First-principles data

When cubic Zn₂Ta (space group Fd-3m) is calculated with DFT-PBE, the volume per atom is 14.9 A^3/atom. As measured, WN (P-6m2) has a volume of 10.23 Å³/atom (diffraction). We ran DFT-PBE on hexagonal WN (space group P6₃mc) and found that its volume per atom is 11.9 A^3/atom. When triclinic ordered Hf₀.₇₅Zr₀.₂₅O₂ (space group P1) is calculated with DFT-r2SCAN, the volume per atom is 11.2 A^3/atom. When orthorhombic CuPt (space group Pmmn) is calculated with RPBE, the volume per atom is 14.4 A^3/atom. We ran GFN1-xTB (tight binding) on monoclinic ordered InP₀.₅As₀.₅ (space group Cm) (+1.6% biaxial strain in the (001) plane) and found that its volume per atom is 27.7 A^3/atom. We ran MACE-MPA-0 (machine-learned potential) on trigonal AlGaIn₆N₈ (space group P3m1) and found that its volume per atom is 14.7 A^3/atom. We ran DFT (LDA) on A15 Mo3Ge (space group Pm-3n) and found that its volume per atom is 14.6 A^3/atom. We ran CHGNet 0.3.0 (machine-learned potential) on FeSi-type RuSi (space group P213) (-0.75% biaxial strain in the (001) plane) and found that its volume per atom is 13.1 A^3/atom. When trigonal Si₂CGe (space group P3m1) (-1.5% uniaxial strain along [0001]) is calculated with DFT-PBE, the volume per atom is 15.4 A^3/atom. When monoclinic PtHfSe₄ (space group P2/m) is calculated with PBE+D3(BJ), the volume per atom is 22.4 A^3/atom. In the lab, Sn (I41/amd) shows a volume of 27.05 Å³/atom (diffraction). We ran GFN1-xTB (tight binding) on hexagonal diamond Sn and found that its volume per atom is 34.5 A^3/atom. We ran vdW-DF-cx on HfNb2TiSi4 (space group R3m) and found that its volume per atom is 17.2 A^3/atom. We ran rigid-ion Morse (force field) on orthorhombic SnZrSr₂O₆ (space group Pmm2) (remark: doubtful) and found that its volume per atom is 14.0 A^3/atom. When NiAs-type BeTe (space group P6₃/mmc) is calculated with PET-OMAD-S (machine-learned potential), the volume per atom is 18.7 A^3/atom. We ran DFT-PBE on La2YAl3O9 (space group P4/mmm) and found that its volume per atom is 10.8 A^3/atom. When GaAlO3 (space group R3c) (-3% uniaxial strain along [0001]) is calculated with revPBE+D3, the volume per atom is 9.1 A^3/atom. Experimentally, SiC (P63mc) has a volume of 10.34 Å³/atom (diffraction). We ran DFT (LDA) on wurtzite SiC (started as wurtzite) and found that its volume per atom is 10.1 A^3/atom. When cubic ordered AlSb₀.₂₅As₀.₇₅ (space group P-43m) is calculated with rSCAN, the volume per atom is 24.4 A^3/atom. We ran DFT-PBEsol on orthorhombic Hg₂Ag₃Eu (space group Cmmm) and found that its volume per atom is 21.9 A^3/atom. When tetragonal ZrSi₅N₈ (space group I-4) is calculated with DFT-PBE, the volume per atom is 10.7 A^3/atom. When tetragonal AlZnW₂ (space group P4/mmm) is calculated with DFT-PBEsol, the volume per atom is 14.9 A^3/atom. When monoclinic Ga₃In₃N₄Sb₂ (space group Cm) is calculated with vdW-DF, the volume per atom is 20.2 A^3/atom. When rhombohedral PbSiCSn (space group R3m) is calculated with rev-vdW-DF2, the volume per atom is 20.7 A^3/atom. Experiment gives TaNaO3 (Pnma) at ambient pressure a volume of 12.54 Å³/atom (diffraction). When orthorhombic TaNaO₃ (space group Pnma) (at 2 GPa) is calculated with DFT-PBEsol, the volume per atom is 11.6 A^3/atom. When tetragonal Ti₂LaNaSe₆ (space group P4/mmm) is calculated with DFT-PBEsol, the volume per atom is 24.0 A^3/atom. We ran DFT-PBE on Sc4Ga3BN8 (space group Pm) (at 1.5 GPa) and found that its volume per atom is 12.3 A^3/atom. When MgCdZnO3 (space group P3m1) (-0.5% biaxial strain in the (0001) plane) is calculated with DFT-r2SCAN, the volume per atom is 13.2 A^3/atom. We ran r2SCAN+rVV10 on orthorhombic GaB₂As₂P (space group Amm2) and found that its volume per atom is 20.0 A^3/atom. We ran AM05 on tetragonal ZrNbSr₂S₂O₄ (space group I4/m) and found that its volume per atom is 16.5 A^3/atom. When tetragonal TaTiO₄ (space group I-4m2) (at 12 GPa) is calculated with DFT-PBEsol, the volume per atom is 10.9 A^3/atom. Experiment gives unstrained InN (P63mc) a volume of 15.39 Å³/atom (diffraction). When rock-salt InN (space group Fm-3m) (-1.5% biaxial strain in the (001) plane) is calculated with MS2, the volume per atom is 12.3 A^3/atom. In the lab, Si3N4 (P63/m) shows a volume of 10.39 Å³/atom (200 K, diffraction). We ran DFT (LDA) on γ-Si₃N₄ (space group Fd-3m) and found that its volume per atom is 8.2 A^3/atom.